TiPtCu (P4/nmm) by DFT (r2SCAN) => volume 14.5 Å³/atom
Li2CaOTe (P4/mmm) by MS-PBEl => volume 18.0 Å³/atom
LuIn3GaN5 (R3m) by DFT (PBEsol) => volume 14.8 Å³/atom
Mg2SnGeAs4 (No. 82) by PET-OMAD-S (machine-learned potential) => volume 26.1 Å³/atom
W2IrPt (No. 139) by r²SCAN+SOC => volume 15.0 Å³/atom
KGeP (P3m1) by DFT (LDA) => volume 23.7 Å³/atom
La4AsPCl4 (No. 12) by r²SCAN+D3(BJ) => volume 29.0 Å³/atom
CsKFeGeTe4 (I222) by r²SCAN+rVV10 => volume 34.4 Å³/atom
AgSnSb2 (No. 65) by PET-MAD-S 1.6 (machine-learned potential) => volume 26.2 Å³/atom
HfCoGe2 (No. 129), (110)-plane biaxial strain: +1.5% by DFT (r2SCAN) => volume 16.0 Å³/atom
ζ′-Au5Sn by DFT (PBEsol) => volume 17.9 Å³/atom [observed: volume = 17.88 Å³/atom (diffraction)]
Ca4H3F5 (No. 215) by DFT (PBEsol) => volume 13.2 Å³/atom